crystal  symmetry  system  theory  remark  result  expt.
trigonal In3CuAg2Au9  P3m1, #156  -  PBE  -  volume per atom 21 A^3/atom  -
orthorhombic CoFeB  Ima2, #46  +3% (001) biaxial strain, out-of-plane dimension fixed  PBEsol  -  D(E) averaged from about 0.2 eV below to about 0.2 eV above EF 0.712 states/eV per atom; spin polarization near EF -24.82 %; maximum spin magnetic moment on a single atom 2.095 μ_B; strain energy Es 27.71 meV/atom; mean biaxial stress (tension positive) 16.30 GPa  -
orthorhombic Mo2WN3  Cmc2_1, #36  (001) in-plane biaxial strain of -0.75%  PET-OMAD-S (machine-learned potential)  -  volume per atom 10 A^3/atom  -
CdZnTe2  R3m  +2% uniaxial strain along [11-20], other dimensions held  GLLB-SC  -  directional harmonic mean hole mass ⟨1/mh*⟩⁻¹ 0.192 m0  -
NaCl-type cadmium monosulfide  -  -  PBEsol  -  volume per atom 20 A^3/atom  CdS (F-43m): volume = 24.81 Å³/atom (diffraction)
zinc-blende gallium monophosphide  -  (001) in-plane biaxial strain of +2.4%  GFN1-xTB (tight binding)  -  volume per atom 23 A^3/atom  unstrained GaP (F-43m): volume = 20.24 Å³/atom (diffraction)
monoclinic Al2Ga2NSb3  Pm, #6  -  MACE-MPA-0 (machine-learned potential)  without LO-TO splitting  ω_max(Γ) 578 cm-1  -
hexagonal molybdenum mononitride  P6_3/mmc, #194  ε = +1.6% along [11-20], all other strain components zero  PBEsol  -  D(E) averaged from about 0.2 eV below to about 0.2 eV above EF 0.391 states/eV per atom; strain energy Es 4.707 meV/atom; uniaxial stress (+ tensile, − compressive) 9.777 GPa  -
ScRuCd2  Fm-3m  -  r2SCAN+SOC  -  D(E) averaged from about 0.2 eV below to about 0.2 eV above EF 1.067 states/eV per atom; mean Fermi velocity ⟨vF⟩ 3.326 10⁵ m/s  -
tetragonal AlPtCuTi  P4mm, #99  -  SevenNet-l3i5 (machine-learned potential)  -  volume per atom 15 A^3/atom  -
Heusler AlCu2Zr  -  -  PBEsol  -  D(E) averaged from about 0.2 eV below to about 0.2 eV above EF 0.326 states/eV per atom; mean Fermi velocity ⟨vF⟩ 6.974 10⁵ m/s  -
MnZnAl4Te8  C2  -1% biaxial strain in the (001) plane  PBEsol  -  volume per atom 30 A^3/atom  -